Formula; Space group; System; Functional; Remark; Result; experiment
Ti₄GeSi₇; C2; Ta dopant on a Ti site (site 2 of 3), on 1 of 8 sublattice sites; WC; doubtful: it includes the strain energy of another functional's geometry; substitution energy 0.22 eV; -
CdI2-type GeI2; P-3m1; sheet, 4 layers; LDA; -; electron affinity 3.93 eV; -
TaAsP; -; film, in (100) orientation,, thickness ≈ 12 Å, indices referred to the ordered cell, Bi substituted for the outermost As; RPBE; doubtful: the average over energy may be far from the value at the Fermi level itself, and can even change the other way; density of states within about 0.2 eV of the Fermi level 0.310 states/eV per atom; -
Ru₄AsP; P4mm; Ge dopant on an As site, on 1 of 4 sublattice sites; r²SCAN; -; substitution energy 0.08 eV; -
intermetallic CuAl₃; C2/m; (010) surface, 8.4-Å-thick slab; GGA-PBEsol; -; "mean distance to the nearest neighbour 2.586 Å; distance between the film's outermost nuclei 6.878 Å; shortest distance between two atoms 2.474 Å"; -
clinoenstatite-type magnesium metagermanate; -; -; HSEsol; -; computed smallest direct gap 4.344 eV; MgGeO3 (Pbca): optical gap = 5.68 eV (polycrystal, 295 K, diffuse reflectance)
niobium tungsten molybdenum selenide (NbWMo₂Se₈); Pmm2; Sb dopant on a Se site (site 1 of 4), on 1 of 16 sublattice sites; r2SCAN+D3(BJ); -; density of states within about 0.4 eV of the Fermi level 0.269 states/eV per atom; -
WMo3N4; P-3m1; Bi substituting for W, 1 in 4; GGA-PBE; -; "lattice constant a 2.886 Å; lattice constant c 11.66 Å; mean distance from the doped site to its 6 nearest neighbours 2.442 Å; change in volume per atom 3.571 %"; -
intermetallic TaNb₃Bi₄; C2; -; GGA-PBE; -; energy of formation 0.34 eV/atom; -
iridium cobalt nickel silicide (IrCoNiSi₆); Imm2; neutral Co on the Ir site, 36 atoms/cell; GGA-PBEsol; -; density of states within about 0.4 eV of the Fermi level 0.259 states/eV per atom; -
β-tritin tetranitride; -; -; PBE+D3(BJ); doubtful: it includes the strain energy of another functional's geometry; energy of formation 0.21 eV/atom; -
Sn₃SiGe₄; P3m1; neutral vacancy on the Ge sublattice (site 3 of 4), 32-site supercell, all Δμ = 0 relative to the elemental phases; optB88-vdW; doubtful: it includes the strain energy of another functional's geometry; defect formation energy 1.10 eV; -